According to HSE06@PBE, lithium metathioborate (space group P3m1) (ε_[0001] = -2%, uniaxial) has a calculated smallest direct gap of 2.378 eV.
According to r2SCANh, Cd2SeTe (space group P3m1) has a calculated smallest direct gap of 1.128 eV.
When LaScO3 (Pnma) is measured, the volume is 13.31 Å³/atom (diffraction). At the LDA level, LaScO3 (space group P3m1) shows a volume of 13 Å3/atom.
According to r2SCAN, Al2AsSb (space group R3m) (ε_[11-20] = +1%, uniaxial) has a volume of 26 Å3/atom.